DFT results

* MoN in P6₃/mmc, +1.2% (11-20) biaxial strain: MS-PBEl density of states within about 0.2 eV of the Fermi energy 0.362 states/eV per atom, elastic strain energy 6.392 meV per atom, average of the two in-plane principal stresses (tension taken as positive) 8.930 GPa
* In₃NAsSb in P3m1, uniaxial strain ε = +0.5% along [1-100]: r2SCAN meta-GGA density of states within about 0.2 eV of the Fermi energy 0.155 states/eV per atom, direction-averaged ρλ 70.43 10⁻¹⁶ Ω m², elastic strain energy 0.054 meV per atom, uniaxial stress σ (positive in tension) 0.194 GPa
* Au3BiS4 in I-42m: DFT (PBEsol) density of states within about 0.2 eV of the Fermi energy 0.608 states/eV per atom, Hill-averaged shear modulus G_H 9.12 GPa, E_Hill 26.32 GPa, C11 83.98 GPa, C12 76.04 GPa, C13 73.27 GPa
* CaCuGeSi₂ in I4mm: vdW-DF3-opt2 density of states within about 0.2 eV of the Fermi energy 0.211 states/eV per atom
* BaSb₂O₆ in P4/mmm: DFT (PBEsol) density of states within about 0.2 eV of the Fermi energy 0.241 states/eV per atom
* CaZnSi in C2/m, on the lattice of CaZnAl: DFT (PBEsol) density of states within about 0.2 eV of the Fermi energy 0.313 states/eV per atom, free-carrier plasma energy averaged over all directions 3.036 eV, direction-averaged ρλ 28.91 10⁻¹⁶ Ω m²
* Rh₃Ag in Cmmm, in the unit cell of Pd₃Ag: HSE06 hybrid DFT density of states within about 0.2 eV of the Fermi energy 0.968 states/eV per atom, avg. Fermi velocity v_F 4.602 10⁵ m/s
* L12 Fe₃Pt, +1.2% (110) biaxial strain: TM density of states within about 0.2 eV of the Fermi energy 1.000 states/eV per atom, avg. Fermi velocity v_F 3.203 10⁵ m/s, spin polarization near the Fermi level -64.53 %, max. atomic spin moment m_s 2.767 μB, elastic strain energy 1.094 meV per atom, average of the two in-plane principal stresses (tension taken as positive) 1.557 GPa; vs experiment: unstrained Fe3Pt (Pm-3m): ordered moment = 2.7 μB (for Fe)
* CoIr7 in Fm-3m: HSE06 hybrid DFT density of states within about 0.2 eV of the Fermi energy 0.561 states/eV per atom, spin polarization near the Fermi level -7.51 %, Hill-averaged shear modulus G_H 222.5 GPa, E_Hill 551.0 GPa, C11 575.9 GPa, C12 238.4 GPa
* ZnSe in Fm-3m, +2% (001) biaxial strain: mBEEF density of states within about 0.2 eV of the Fermi energy 0.285 states/eV per atom, avg. Fermi velocity v_F 3.859 10⁵ m/s, elastic strain energy 5.148 meV per atom, average of the two in-plane principal stresses (tension taken as positive) 2.221 GPa
* PrAuPb in P6₃mc: r2SCAN meta-GGA (remark: doubtful: the cell isn't fully relaxed) density of states within about 0.2 eV of the Fermi energy 1.468 states/eV per atom, spin polarization near the Fermi level 88.59 %, max. atomic spin moment m_s 2.188 μB
* Mo₆AgNi in Pm-3: DFT (PBEsol) (remark: doubtful) density of states within about 0.2 eV of the Fermi energy 0.932 states/eV per atom
* La₂PtZnN in P4/mmm: optB86b-vdW density of states within about 0.2 eV of the Fermi energy 0.511 states/eV per atom
* Ta₂ZnAl in Amm2, +1% (001) biaxial strain: DFT (PBEsol) density of states within about 0.2 eV of the Fermi energy 0.474 states/eV per atom, avg. Fermi velocity v_F 3.874 10⁵ m/s, elastic strain energy 3.323 meV per atom, average of the two in-plane principal stresses (tension taken as positive) 3.291 GPa
* PdFe₈ in I4/mmm: optB88-vdW density of states within about 0.2 eV of the Fermi energy 0.845 states/eV per atom, spin polarization near the Fermi level -14.49 %, max. atomic spin moment m_s 2.592 μB
* MgAu₂Sn in Pm: WC density of states within about 0.2 eV of the Fermi energy 0.329 states/eV per atom, avg. Fermi velocity v_F 8.773 10⁵ m/s
* ZrSeTe in C2/m, +1.6% uniaxial strain along [100]: r2SCAN+SOC density of states within about 0.2 eV of the Fermi energy 0.113 states/eV per atom
* ScTiP₂ in I4₁/amd: r2SCAN meta-GGA density of states within about 0.2 eV of the Fermi energy 0.442 states/eV per atom
* TiMoCN in I-4m2, in the unit cell of TiNbCN: WC density of states within about 0.2 eV of the Fermi energy 0.619 states/eV per atom
* AgInSn₂ in P4/mmm, +4.5% [100]/[001] shear strain: r2SCAN meta-GGA density of states within about 0.2 eV of the Fermi energy 0.392 states/eV per atom, avg. Fermi velocity v_F 9.643 10⁵ m/s, shearing stress (τ) 0.199 GPa
* WTaSi₂ in P-6m2: HSE06 hybrid DFT density of states within about 0.2 eV of the Fermi energy 0.421 states/eV per atom, avg. Fermi velocity v_F 5.531 10⁵ m/s
* CdRhNiSn in F-43m: HISS density of states within about 0.2 eV of the Fermi energy 0.396 states/eV per atom, avg. Fermi velocity v_F 8.741 10⁵ m/s, Hill-averaged shear modulus G_H 21.85 GPa, E_Hill 62.72 GPa, C11 164.5 GPa, C12 160.1 GPa
* ZnAu₂Al in P4/mmm, in the unit cell of MgAu₂Al: r2SCAN meta-GGA density of states within about 0.2 eV of the Fermi energy 0.232 states/eV per atom, avg. Fermi velocity v_F 13.16 10⁵ m/s
* ordered Hf₀.₂₅Zr₀.₂₅Ti₀.₅N in Cmmm: r2SCAN meta-GGA density of states within about 0.2 eV of the Fermi energy 0.420 states/eV per atom